Computed values

When Bi2Rh in Pa-3, #205 is calculated with r²SCAN+rVV10, the V/N is 24 Å^3/atom. When Bi2Rh (P21/c) is measured, the volume is 24.14 Å³/atom (diffraction). When Al8ScLu3 in R3m, #160 is calculated with r2SCAN, the V/N is 19 Å^3/atom. We ran r2SCAN on Nb3BiO9 in P2_1/m, #11 and found that its V/N is 13 Å^3/atom. When AgGdGe28Te6Se24 in Pm, #6 is calculated with r2SCAN, the V/N is 25 Å^3/atom. We ran r2SCAN on AlMnTi in P3m1, #156 and found that its V/N is 15 Å^3/atom. We ran HSE06 on Pd7Se4 in P2_12_12, #18 and found that its V/N is 17 Å^3/atom. We ran r²SCANh on W2FeK6O12 in C2/m, #12 and found that its V/N is 18 Å^3/atom. When Al2MgO4 in P3m1, #156 is calculated with r2SCAN, the V/N is 9 Å^3/atom. In the lab, Al2MgO4 (Fd-3m) shows a volume of 9.45 Å³/atom (diffraction).